DFT results

Q: What does rVV10 give for Ge3S2Se4 (P3m1)?
A: The min. optical phonon freq. at Γ (imag. as negative) is 20.23 cm⁻¹.

Task: estimate the HSE06 result for ReIr3 (P63/mmc).
Answer: min. optical phonon freq. at Γ (imag. as negative) 93.30 cm⁻¹

Task: estimate the PBEsol result for tetragonal SrHfO3 (I4/mcm) ((100)-plane biaxial strain: +1.5%).
Answer: min. optical phonon freq. at Γ (imag. as negative) -71.96 cm⁻¹, one-third of the trace of the high-frequency dielectric tensor 4.488 and long-wavelength refractive index n_∞ averaged over polarisation directions 2.119

Task: estimate the HISS result for AgCuF6 (R-3) ((11-20)-plane biaxial strain: +2.4%).
Answer: min. optical phonon freq. at Γ (imag. as negative) 103.6 cm⁻¹

Q: What does PBEsol give for Ba2NbO4 (I4/mmm)?
A: The min. optical phonon freq. at Γ (imag. as negative) is 90.76 cm⁻¹.

Task: estimate the r2SCAN result for Cu2ZnPbS2Se2 (Fmm2) (same cell size and shape as Cu2ZnGeS2Se2).
Answer: min. optical phonon freq. at Γ (imag. as negative) 44.60 cm⁻¹

Task: estimate the GFN1-xTB (tight binding) result for In5As4Sb (I-4m2).
Answer: min. optical phonon freq. at Γ (imag. as negative) -27.43 cm⁻¹

Task: estimate the r2SCAN result for Sc2O3 (R-3) (on the lattice of In2O3).
Answer: min. optical phonon freq. at Γ (imag. as negative) 165.9 cm⁻¹, one-third of the trace of the high-frequency dielectric tensor 4.162, long-wavelength refractive index n_∞ averaged over polarisation directions 2.040 and birefringence (n_e − n_o) -0.125
In the lab, unstrained Sc2O3 (Ia-3) shows an electronic permittivity of 4 (square of refractive index) and a refractive index of 1.9943 (single crystal, at 589.3 nm, small-prism refractometry).